Calculated properties

compound & space group & case & measured & theory & remark & result \\
\hline
3R-AgInO₂ & - & - & - & r2SCAN+D4 & - & energy of formation -1.3 eV per atom \\
paraelectric RbH₂PO₄ & #122 & - & - & DFT-HSE06 & - & calculated band gap 7.2 eV \\
L12 Cu₃Au & #221 & - & volume 13.08 Å³/atom (diffraction) & DFT-HSE06 & - & volume 13 Å³ per atom \\
β-GeS₂ & - & - & formation enthalpy -125 kJ/mol (at 298 K, by fluorine bomb calorimetry) & r2SCAN+D4 & - & energy of formation -0.4 eV per atom \\
A15 V₃Ga & #223 & - & - & vdW-DF3-opt2 & - & net moment 0.0 μB per atom \\
LaOs4Sb12 & Im-3 & - & - & revPBE & - & energy of formation -0.2 eV per atom \\
CaF2 & Fm-3m & - & refractive index 1.43 (typical value); CaF2 (Fm-3m): size of the birefringence 0.0025 (evaporated film, from columnar microstructure, optic axis normal to film) & r2SCAN+D3 & of the electrons alone, at long wavelengths & refractive index 1.48; birefringence 0.000 \\
GdSi & Pnma & - & a = 7.973, b = 3.858, c = 5.753 Å (diffraction, on the paper's own axes) & revPBE & - & lattice constant a 8.066 Å; lattice constant b 3.889 Å; lattice constant c 5.799 Å \\
Bi₄GeTe₇ & #164 & - & band gap 0.22 eV (0 K, intrinsic conductivity against temperature) & r2SCAN0 & - & calculated least direct gap 1.89 eV \\
LaFeO₃ perovskite & #62 & - & saturation moment per atom 0.0088 μB (orthorhombic perovskite, single crystal, in a saturating field, weak ferromagnetic moment of canted antiferromagnet, bulk) & PBE+D3 & in its own antiferromagnetic order & net moment 0.0 μB per atom \\
zinc-blende AlSb & - & - & a = 6.14 Å (cubic) & PBE+D3 & - & lattice constant a 6.150 Å \\
YNi₂B₂C & #139 & - & C33 261 GPa (single crystal, 300 K, resonant ultrasound spectroscopy), C44 64.4 GPa (300 K, ultrasound), C66 140 GPa (77 K, ultrasonic phase method) & r2SCAN+D4 & - & elastic constant C33 288 GPa; elastic constant C44 68.7 GPa; elastic constant C66 143 GPa \\
A15 Mo3Si & Pm-3n & - & volume 14.64 Å³/atom (diffraction) & BEEF-vdW & - & volume 15 Å³ per atom \\
Ti₃GeC₂ & #194 & - & shear modulus 145 GPa (polycrystal, 298 K, resonant ultrasound spectroscopy), Young's modulus 343 GPa (312 MAX phase), Poisson's ratio 0.196 (polycrystal, 298 K, resonant ultrasound spectroscopy) & B3LYP & - & isotropic shear modulus 124 GPa; isotropic Young's modulus 300 GPa; isotropic Poisson's ratio 0.213; elastic constant C11 352 GPa; elastic constant C12 107 GPa; elastic constant C13 83.6 GPa \\
Re₂C & #194 & - & a = 2.842, c = 9.858 Å (powder XRD) & PBE+D3 & - & lattice constant a 2.840 Å; lattice constant c 9.849 Å \\
body-centered cubic Ag₃PO₄ & - & - & - & DFT-HSE06 & - & calculated band gap 1.8 eV \\
CaV₂O₆ & #12 & - & - & PBE0 & it relaxed far from the starting structure & calculated least direct gap 5.44 eV \\
La₄Cu₆MnS₁₀ & #2 & - & - & revTPSS & - & lattice constant a 6.495 Å; lattice constant b 7.295 Å; lattice constant c 8.803 Å; cell angle α 83.20 degrees; cell angle β 74.07 degrees; cell angle γ 89.77 degrees \\
SrAuSi₃ & #107 & - & - & r2SCAN0 & - & energy of formation -0.4 eV per atom \\
cubic CsPbCl₃ & - & - & C44 5.04 GPa (by ultrasound) & revPBE+D3 & - & elastic constant C33 51.8 GPa; elastic constant C44 5.5 GPa; elastic constant C66 5.5 GPa \\
defect chalcopyrite HgGa₂S₄ & - & - & a = 5.507, c = 10.23 Å (defect chalcopyrite, 298 K) & B3LYP & - & lattice constant a 5.711 Å; lattice constant c 10.488 Å \\
CaC₂ & #139 & - & a = 3.88, c = 6.38 Å (C11) & PBE+D3 & - & lattice constant a 3.837 Å; lattice constant c 6.353 Å \\
orthorhombic CsPbBr₃ & - & - & - & HSEsol & - & electronic permittivity 4.05 \\
α-SnSe & #62 & - & formation enthalpy -92 kJ/mol (298 K) & DFT-PBE & - & energy of formation -0.4 eV per atom \\
CaZn₂P₂ & #164 & - & a = 4.038, c = 6.836 Å (trigonal P-3m1 Zintl phase, powder X-ray diffraction refinement) & B3LYP & - & lattice constant a 4.088 Å; lattice constant c 6.925 Å \\
chiolite (Na₅Al₃F₁₄) & - & - & a = 7, c = 10.39 Å (chiolite, powder, 298 K, X-ray diffraction) & DFT-r2SCAN & - & lattice constant a 6.968 Å; lattice constant c 10.401 Å \\
NaH₃Se₂O₆ & #14 & - & formation enthalpy -1316.6 kJ/mol (single crystal, 298.15 K, solution/reaction calorimetry) & DFT-PBE & - & energy of formation -1.0 eV per atom \\
hexagonal Mn5Si3 & P63/mcm & - & - & RPBE & - & net moment 1.5 μB per atom \\
chalcopyrite CdSiAs₂ & #122 & - & formation enthalpy -74.5 kJ/mol & DFT-r2SCAN & - & energy of formation -0.2 eV per atom \\
Gd₃Ga₅O₁₂ garnet & - & - & C44 90.3 GPa (garnet, single crystal, 293 K, sample labelled [110]) & optB86b-vdW & - & elastic constant C33 263 GPa; elastic constant C44 82.2 GPa; elastic constant C66 82.2 GPa \\
PbBiO2Cl & Cmcm & on the r2SCAN structure & optical gap 2.45 eV (at an unstated temperature, by diffuse reflectance, on a powder) & mBJ & - & calculated band gap 3.0 eV \\
pyrite-type MnSe₂ & - & - & formation enthalpy -180.5 kJ/mol (298 K) & PBE+U & - & energy of formation -0.6 eV per atom \\